Calculated properties

Task: estimate the MS0 result for SnSSe in Pmn21 (remark: doubtful: it includes the strain energy of another functional's geometry).
Answer: ΔHf -0.38 eV atom⁻¹

Q: What does v2-sregTM give for cubic VCo in #221?
A: The density of electronic states g(E) within roughly 0.2 eV on either side of the Fermi level is 0.671 states/eV per atom, the mean magnitude of the group velocity on the Fermi surface is 3.021 10⁵ m/s, the degree of spin polarisation around EF is 65.22 % and the maximum local spin moment is 1.329 μB.

Task: estimate the LDA result for hexagonal TiFeIr6 in #187 (remark: not the ground state).
Answer: density of electronic states g(E) within roughly 0.2 eV on either side of the Fermi level 0.822 states/eV per atom, degree of spin polarisation around EF 30.71 % and maximum local spin moment 2.079 μB

Q: What does HISS give for Ba6Bi3N2 in I4/mmm (+1% uniaxial strain along [110]) (remark: doubtful: it relaxed to a cell whose proportions differ from the given one's by over 8%)?
A: The density of electronic states g(E) within roughly 0.4 eV on either side of the Fermi level is 0.470 states/eV per atom, the total energy per atom referenced to zero strain is 0.466 meV atom⁻¹ and the applied uniaxial stress (σ > 0 for tension) is 0.454 GPa.

Task: estimate the r2SCAN+D3(BJ) result for rhombohedral Bi2Sb2S3 in #166.
Answer: V/N 27.6 Å3/atom

Task: estimate the r2SCAN result for orthorhombic Ag2GeSiTe4 in #39.
Answer: ΔHf 0.00 eV atom⁻¹

Task: estimate the PBEsol+SOC result for MnRu2PtNi4 in P4/mmm.
Answer: magnetic moment 0.21 μ_B/atom

Task: estimate the HSE06 result for monoclinic Ba2SrWO6 in #12 ((010) biaxial strain, ε = +1.5%).
Answer: V/N 16.1 Å3/atom

Task: estimate the HSE06 result for orthorhombic Rb2CaMgSb2 in #46.
Answer: density ρ 3.517 g/cm^3, mean NN distance 3.256 angstrom, unit-cell edge length a 10.29 angstrom, unit cell dimension b 10.32 angstrom and cell length c 17.03 angstrom

Q: What does r2SCAN give for orthorhombic Y4CdAuZn2 in #25?
A: The longest Au–X distance (X = first-shell neighbor) is 3.131 angstrom.

As measured, PtS (cooperite, P42/mmc) has a formation enthalpy of -81.6 kJ/mol.
Q: What does LDA give for PtS in P63mc?
A: The ΔHf is -0.10 eV atom⁻¹.

Task: estimate the PET-OMat-S (machine-learned potential) result for tetragonal TiMnIrRu in #131.
Answer: compression modulus 212 GPa

Task: estimate the DSH result for monoclinic C2N4O4S3 in #15 (under an applied pressure of 1.5 GPa).
Answer: calculated energy gap 3.78 eV

Q: What does HSE03 give for orthorhombic AlGaTe3 in #25?
A: The calculated lowest direct band-gap energy E_dir is 1.052 eV.

Q: What does HSE06+D3(BJ) give for triclinic C8H6N2O2Te4 in #2 (biaxially strained by +2% in the (010) plane, cell otherwise fixed)?
A: The calculated energy gap is 0.24 eV.

In experiments on unstrained GaTaO4 (P2/c), the band gap is 4.61 eV (powder, diffuse reflectance).
Q: What does HSE06 give for wolframite-type GaTaO4 ((010) biaxial strain, ε = +1%)?
A: The calculated energy gap is 5.12 eV.